Calculations on SrPtIn(001) surface (P2_13) (7.0 Å film) with r²SCAN+SOC (remark: doubtful: it includes the strain energy of another functional's geometry) yield an E_surf of 0.81 J m-2.

With DFT (PBEsol), we obtain for Cd4Zn6TeS3Se6 (Pm) an atomic volume of 24.2 Å³ per atom.

With DFT (r2SCAN), we obtain for Hf5ZrRuS (P1) a formation enthalpy of -0.47 eV atom⁻¹.

With MACE-MPA-0 (machine-learned potential), we obtain for Sc3AuO6 (P-1) an atomic volume of 11.9 Å³ per atom.

Calculations on the point defect Cd_Al in In4AlAs4Sb (I-4m2) (1 in 5) with SevenNet-l3i5 (machine-learned potential) yield a substitutional energy of 0.42 eV.

Calculations on GeSi6C(11-20) surface (R3m) (7.4 Å film) with MS-PBEl yield a WF of 4.96 eV.

With hybrid DFT (HSE06), we obtain for CaMg6Cu6 (C2/m) a density of states N(E) averaged over approximately EF ± 0.4 eV of 0.342 states/eV per atom.

With hybrid DFT (HSE06), we obtain for Ca6Ag5PdAl9 (P-1) (middle pair) a density of states N(E) averaged over approximately EF ± 0.4 eV of 0.364 states/eV per atom.

With DFT (r2SCAN), we obtain for orthorhombic CaSnO3(100) surface (11.4 Å film) an ionisation energy of 6.51 eV. As measured, CaSnO3 (Pnma) has an ionisation energy of 8.305 eV (film, 12 nm, in situ UPS).

Calculations on the point defect Br_I (4-fold site) in BaI2 (P31m) (1 in 18) with TPSS yield a theoretical largest gap near EF of 3.177 eV and a theoretical highest occupied to lowest unoccupied eigenvalue gap of 3.177 eV.

Calculations on SrMgZn(11-20) surface (P-6m2) (12.0 Å film) with r²SCAN-L (remark: doubtful: it includes the strain energy of another functional's geometry) yield an E_surf of 0.64 J m-2.

With DFT (PBEsol), we obtain for Cr2Ti4TaNbN8 (C2/m) a formation enthalpy of -1.39 eV atom⁻¹.

With hybrid DFT (HSE06), we obtain for a (11-20) film of AgCu2 (about 8 Å thick ({211} on the underlying cubic axes)) a density of states N(E) averaged over approximately EF ± 0.2 eV of 0.207 states/eV per atom.

With DFT (r2SCAN), we obtain for Ga substituting for Ni in NiTl2OsO6 (Fm-3m) (1 in 4) (remark: not the ground state) a unit cell dimension a of 7.906 angstrom, a mean dopant–neighbour distance over the 6 closest atoms of 2.033 angstrom and a lattice volume change on a per-atom basis of -0.727 %.

With DFT (PBEsol), we obtain for Cd3Hg2SeTe4 (R3m) a formation enthalpy of -0.31 eV atom⁻¹.

With optB86b-vdW, we obtain for a neutral Cl vacancy in Y3O4Cl (Cmcm) (32-atom cell, from the pure elements) (remark: doubtful: it includes the strain energy of another functional's geometry) a ΔEf of 4.76 eV.

Calculations on CsLiCuAgBr4 (C2) with DFT (PBEsol) yield an electron band mass of 0.54 m_0.

With DFT (r2SCAN), we obtain for the point defect Y_i^× in SrCa2YPt (P4/mmm) (30-atom cell, from the pure elements) (remark: doubtful: the cell, or its vacuum, may be too small for this result) a ΔEf of 0.49 eV.

Calculations on the point defect Vac_In^× (site 2 of 4) in In4AlP2As3 (P1) (30-atom cell) with DFT (r2SCAN) (remark: doubtful: the moment doesn't fit the electron count, so bands are partly filled on this k-mesh) yield a cell spin magnetic moment of 1.204 μB and a largest local spin magnetic moment μ_spin of 0.365 μB.

Calculations on the point defect Al_Mg^× (next to 11 Al and 1 Mg) in Mg3Al13 (Amm2) (32-atom cell) with v2-sregTM (remark: doubtful: the k-mesh, or the interpolation on it, may be too coarse) yield a density of states N(E) averaged over approximately EF ± 0.4 eV of 0.347 states/eV per atom.

With r²SCAN+SOC, we obtain for the point defect Vac_La^× in La2NbIr4Ge3 (P-4m2) (30-atom cell) a density of states N(E) averaged over approximately EF ± 0.4 eV of 0.573 states/eV per atom.

Calculations on the (100) surface of Ba3Sr3Mg2 (Immm) (8.9 Å film) with HISS (remark: doubtful: it includes the strain energy of another functional's geometry) yield an E_surf of 0.35 J m-2.

Calculations on the (100) surface of CaZnAs (C2/m) (9.8 Å film) with DFT (r2SCAN) yield an E_surf of 1.00 J m-2.

With hybrid DFT (HSE06), we obtain for the point defect Si_Ga in In3GaAl2N6 (R3) (1 in 4) a theoretical largest gap near EF of 1.785 eV and a theoretical highest occupied to lowest unoccupied eigenvalue gap of 0.000 eV.